DFT results

| Compound | Symmetry | Case | observed | Theory | Remark | ΔE_f [eV per atom] |
|---|---|---|---|---|---|---|
| SnInCu6 | P-3m1 | superlattice with 2/2 periodicity | - | r2SCAN | - | 0.00 |
| Al2NiCoTi | Pm | superlattice with 1/1 periodicity | - | optPBE-vdW | doubtful: it includes the strain energy of another functional's geometry | -0.23 |
| AlCu5 | P-62m | - | - | r2SCAN | - | -0.14 |
| In2N | P63mc | - | - | WC | doubtful: it includes the strain energy of another functional's geometry | 0.13 |
| TiMoMgC | P63mc | - | - | HSE06 | doubtful: it includes the strain energy of another functional's geometry | -0.33 |
| Ga3Co2Mg2 | C2/m | - | - | r2SCAN | - | -0.16 |
| cubic CaZrO3 | Pm-3m | - | CaZrO3 (Pnma): formation enthalpy = -1776 kJ/mol (powder, 298.15 K, hydrofluoric acid solution calorimetry) | MACE-MPA-0 (machine-learned potential) | - | -3.22 |
| Co3Pt | Pmmn | - | - | PBEsol | - | -0.07 |